compound  symmetry  case  observed  theory  remark  result
Pb$_{3}$Zn$_{3}$Te$_{5}$Se  Cm  -  -  SCAN  doubtful: it includes the strain energy of another functional's geometry  formation energy per atom -0.31 eV/atom
Cs$_{5}$F$_{4}$Cl  C2/m  -  -  GGA-PBEsol  -  formation energy per atom -2.51 eV/atom
Pd3Si  Pm-3m  -  -  GGA-PBEsol  -  frequency of the lowest Γ-point optical mode (negative values denote imaginary frequencies) 29.33 1/cm
KCaBN$_{2}$  I$\bar{4}$m2  -  -  r²SCAN  -  formation energy per atom -0.87 eV/atom
LaRu$_{2}$SiAs  I4mm  -  -  MS-PBEl  -  average volume per atom 18.0 Å3/atom
cubic perovskite CaFeO3  Pm-3m  -  -  GGA-PBEsol  -  average volume per atom 10.3 Å3/atom
intermetallic Mg$_{5}$Ga  R32  -  -  GGA-PBEsol  -  room-temperature resistivity 10.9 micro-ohm cm
MnP-type PtGe  Pnma  -  -  r²SCAN+SOC  -  density of states N(E) averaged over approximately E$_{F}$ ± 0.4 eV 0.262 states/eV per atom
scandium hafnium nitride (ScHf$_{3}$N$_{4}$)  Pm$\bar{3}$m  -  -  PBEsol+SOC  -  theoretical energy gap 0.00 eV
intermetallic AuAg  R$\bar{3}$m  -  -  r²SCAN  -  unit cell dimension a 2.921 Å; c lattice constant 14.14 Å; crystallographic density D$_{x}$ 14.53 g/cm^3; mean nearest-neighbour (NN) spacing 2.898 Å
NaGdSe2  R-3m  -  -  HSE06+SOC  -  net magnetization 1.74 Bohr magnetons per atom
indium gallium aluminum oxide (InGa$_{2}$AlO$_{6}$)  R$\bar{3}$  -  -  r²SCAN+D3(BJ)-ATM  -  frequency of the lowest Γ-point optical mode (negative values denote imaginary frequencies) 116.8 1/cm; mean electronic dielectric constant ε$_{∞}$ 3.717; orientationally averaged refractive index in the long-wavelength limit 1.928; birefringence (n$_{e}$ − n$_{o}$) -0.153
barium strontium scandium oxide (BaSr$_{2}$Sc$_{4}$O$_{9}$)  R$\bar{3}$m  -  -  rigid-ion Morse (force field)  -  elastic modulus C$_{44}$ 52.83 GPa; highest zone-center phonon frequency of the computed cell 852.4 1/cm; Poisson's ratio (Hill) 0.279; longitudinal acoustic velocity (polycrystalline average) 6.929 km s⁻¹; S-wave velocity of the polycrystalline material 3.834 km s⁻¹; Debye temperature derived from elastic moduli 523.8 K
FrInO2  I-42d  -  -  r²SCAN  -  theoretical energy gap 2.24 eV
ScGaAl2N4  P2/m  -  -  GGA-PBEsol  -  average volume per atom 9.3 Å3/atom
beta-SrCN$_{2}$  R$\bar{3}$m  -  volume 17.12 Å³/atom (293 K, diffraction)  r²SCAN  -  average volume per atom 17.2 Å3/atom
MnFe2Pt3  P2/m  on the lattice of MnFe2Ni3  -  rVV10+SOC  doubtful  density of states N(E) averaged over approximately E$_{F}$ ± 0.2 eV 1.223 states/eV per atom; highest spin moment of any atom 1.147 Bohr magnetons; maximum on-site orbital magnetic moment (absolute value) 0.063 Bohr magnetons
V₂Nb₂MoWP₆  R3, rhombohedral  -  -  GGA-PBEsol  -  average volume per atom 14.3 Å3/atom
scandium aluminum nitride (ScAl$_{3}$N$_{4}$)  R3m  -0.75% isotropic strain within the (0001) plane  -  vdW-DF  -  E(ε) − E(0) 1.622 meV per atom; average in-plane stress (tensile positive) -2.977 GPa
Cd2Zn3O5  R3m  -  -  r²SCAN  -  formation energy per atom -1.39 eV/atom
Hg2SeTe  R3m  +4.5% biaxial strain in the (11-20) plane  -  r²SCAN  -  ε$_{⊥}$ (normal to the (11$\bar{2}$0) plane) -3.893 %
CsKAsF$_{6}$  P3m1  -  -  HSE  -  formation energy per atom -2.43 eV/atom
intermetallic V$_{5}$Ni  P2/m  -  -  HSE  -  average volume per atom 12.5 Å3/atom
KCdSbCl6  P312  -  -  HSE  -  frequency of the lowest Γ-point optical mode (negative values denote imaginary frequencies) 27.29 1/cm
NbMoSe$_{2}$Te$_{2}$  P3m1  -  -  r²SCAN+rVV10  -  formation energy per atom -0.62 eV/atom
ScSbO$_{4}$  Cmmm  in the unit cell of ScBiO$_{4}$  -  DSH  -  theoretical energy gap 3.74 eV
PtAu3  C2/m  +1.2% biaxial strain in the (001) plane  -  SevenNet-l3i5 (machine-learned potential)  -  E(ε) − E(0) 1.679 meV per atom; average in-plane stress (tensile positive) 1.245 GPa
CsGaAsH  P3m1  -  -  PET-OMat-S (machine-learned potential)  -  shear modulus (VRH average) 17.08 GPa; VRH-averaged elastic modulus E 42.71 GPa; elastic modulus C$_{11}$ 62.34 GPa; elastic modulus C$_{12}$ 14.74 GPa; elastic modulus C$_{13}$ 17.21 GPa; elastic modulus C$_{33}$ 38.95 GPa
potassium silver antimonide (KAg$_{2}$Sb)  Fm$\bar{3}$m  -  -  GGA-PBEsol  -  frequency of the lowest Γ-point optical mode (negative values denote imaginary frequencies) 49.34 1/cm
Ba$_{4}$HfGe$_{3}$O$_{12}$  P4/mmm  -  -  LDA  -  effective mass of electrons 0.31 m_0
Ruddlesden-Popper Ba$_{2}$PbO$_{4}$  I4/mmm  -  volume 17.44 Å³/atom (diffraction)  PET-OMAD-S (machine-learned potential)  -  average volume per atom 17.6 Å3/atom
RbInGeBr$_{6}$  P312  -  -  GGA-PBEsol  -  theoretical min. direct gap 2.337 eV